HISS run on CdCuO6Se2 in P21/c, No. 14, structure relaxed at the r²SCAN level finished: calculated minimum direct band gap = 4.95 eV
vdW-DF2 run on CuMg2 in Fddd, No. 70 finished: average volume per atom = 19 Å³/atom [measured: volume 18.22 Å³/atom (diffraction)]
HSE06 hybrid DFT run on rutile SnO2 in P42/mnm (remark: the highest of several in any direction) finished: ωLO(q → 0) = 754 cm^-1
rev-vdW-DF2 run on rock-salt europium(II) sulfide in Fm-3m, No. 225 finished: site-resolved spin magnetic moment of Eu = 6.69 μ_B
revTPSS run on ceria (CeO2) in Fm-3m finished: average volume per atom = 13 Å³/atom [measured: volume 13.20 Å³/atom (diffraction)]
B3LYP run on NaCl-type strontium sulphide finished: transverse optical phonon frequency at the Γ point = 170 cm^-1 [measured: zone-centre TO phonon 185 cm⁻¹]
DFT (PBEsol) run on hexagonal cadmium selenide finished: low-frequency dielectric constant = 11 [measured: static permittivity 10.1]
vdW-DF2 run on Al20LaV2 in Fd-3m, No. 227 finished: lattice constant a = 14.777 angstrom [measured: a = 14.622 Å (CeCr2Al20-type cubic, powder, 300 K, X-ray diffraction)]
BEEF-vdW run on copper diphosphide (CuP2) in P21/c, No. 14 finished: ΔHf = -0.1 eV per atom [measured: formation enthalpy -29 kcal/mol (298 K)]
revPBE run on L12 HfRh3 finished: magnetic moment = 0.0 μB per atom
r2SCAN meta-GGA run on CeCu2Si2 in I4/mmm, No. 139 finished: average volume per atom = 16 Å³/atom [measured: volume 16.59 Å³/atom (198 K, diffraction)]
r²SCAN+D3 run on orthorhombic CaZrO3 in Pnma finished: average volume per atom = 13 Å³/atom [measured: volume 12.87 Å³/atom (diffraction)]
RPBE run on HoIr in Pm-3m, No. 221 finished: lattice constant a = 3.437 angstrom [measured: a = 3.383 Å (CsCl type)]
DFT-LDA run on rutile titania finished: low-frequency dielectric constant = 263 [measured: static permittivity 90 (rutile, microwave substrate)]
revPBE+D3 run on MnAl2O4 spinel in Fd-3m (remark: D3 may have made this false; in its own antiferromagnetic order) finished: magnetic moment = 0.0 μB per atom
BEEF-vdW run on Ge2MnNa2Se6 in I4/mcm, No. 140 (remark: in its own antiferromagnetic order) finished: magnetic moment = 0.0 μB per atom